Computed values

Formula; Space group; Case; Method; Remark; Result; observed
L12 GaFe3; Pm-3m, No. 221; +2% biaxial strain in the (001) plane; optB86b-vdW; -; "density of states N(E) averaged over approximately E_F ± 0.2 eV 0.527 states/eV per atom; average electron speed at the Fermi level 2.800 10⁵ m/s; spin polarization around the Fermi energy -19.14 %; highest spin moment of any atom 2.366 μ_B; strain energy 2.018 meV per atom; average in-plane stress (tensile positive) 1.481 GPa"; unstrained GaFe3 (Fm-3m): ordered moment 2.18 μB (for Fe, 298 K, site D)
In3GaSb4; P-4m2; -; HSE; doubtful: the gap is so narrow that the bands may be inverted; m_e* 0.02 m_e; -
AlGa3NSb3; Pm, No. 6; -; GGA-PBEsol; -; formation energy -0.04 eV atom⁻¹; -
LaPdZn2Al; Imm2; -; r²SCAN; -; formation energy -0.58 eV atom⁻¹; -
AlRbBrCl5; P1, No. 1; -; GGA-PBEsol; -; "average electronic part of the relative permittivity 2.544; directionally averaged long-wavelength refractive index 1.595"; -
RuNi4Al5; P4/mmm; -; optB88-vdW; doubtful: it includes the strain energy of another functional's geometry; formation energy -0.65 eV atom⁻¹; -
InSbSSe2; P3m1, No. 156; -; PET-OMAD-S+D3(BJ) (machine-learned potential); -; minimum optical phonon frequency ω_min at the Γ point (imaginary modes negative) 47.95 cm⁻¹; -
LiNaO2; P-6m2, No. 187; -; CAM-B3LYP; doubtful: the cell and its end members may not have kept one structure; alloy formation enthalpy from the P-6m2 parent compounds LiO and NaO 192.4 meV per atom; -
CaSrO4; C2, No. 5; -3% biaxial strain in the (001) plane; PET-OMat-S (machine-learned potential); -; "minimum optical phonon frequency ω_min at the Γ point (imaginary modes negative) 125.3 cm⁻¹; isotropic average of the lattice thermal conductivity tensor at 300 K 5.116 W/(m K); average κ_L at 300 K (isotopically pure) 5.134 W/(m K)"; -
GePtS3Se; C2/m, No. 12; -; GGA-PBEsol; -; formation energy -0.40 eV atom⁻¹; -
NbLiK2O4; I-4, No. 82; -; GGA-PBEsol; -; "theoretical density 3.109 g/cc; mean nearest-neighbor separation 2.084 angstrom; a-axis length 5.765 angstrom; c-axis lattice parameter 7.779 angstrom; average distance from the Li site to its 4 nearest neighbors 1.992 angstrom"; -
ZnSiN2; R3m, No. 160; at 3 GPa; GW (G₀W₀@r2SCAN); -; calculated direct band gap 2.315 eV; -
Cu3RhMg4; P4/mmm, No. 123; -; GGA-PBEsol; -; density of states N(E) averaged over approximately E_F ± 0.2 eV 0.427 states/eV per atom; -
SnPb3Se3Te; R3m, No. 160; -; GFN1-xTB (tight binding); without LO-TO splitting; top zone-centre optical mode 198 cm⁻¹; -
PdFe2; Cmmm, No. 65; -; PBEsol+SOC; -; net magnetization 1.92 μB/atom; -
rhombohedral TiBaO3; R3m, No. 160; -; r²SCAN; -; atomic volume 13.0 A^3/atom; volume 12.84 Å³/atom (diffraction)
MgCu2SiS4; I-42m; -; mBEEF; -; m_e* 0.30 m_e; -
MoHfTa2P4; Pmm2, No. 25; -; r²SCAN; doubtful; "electron-phonon interaction constant lambda 0.088; mean free path l_e of conduction electrons at 300 K 18.10 nm"; -
PtZrS2Se2; P-3m1, No. 164; -; r2SCAN+D3(BJ); -; atomic volume 22.3 A^3/atom; -
Hg2Zn3S2Te3; R3m; +1% biaxial strain in the (10-10) plane, other dimensions held; GGA-PBEsol; -; calculated VBM–CBM gap 0.00 eV; -
Mn2YSi2; I4/mmm, No. 139; -; PET-OMat-S (machine-learned potential); without LO-TO splitting; top zone-centre optical mode 377 cm⁻¹; -
ZnNiRuY2; Imm2, No. 44; +1% biaxial strain in the (001) plane; GGA-PBEsol; -; atomic volume 18.7 A^3/atom; -
AuSr2O2Br; R-3m, No. 166; -; r2SCAN+D3(BJ)-ATM; -; atomic volume 22.9 A^3/atom; -
PbCl4; C2/c; -; evGW@r2SCAN; -; calculated direct band gap 4.666 eV; -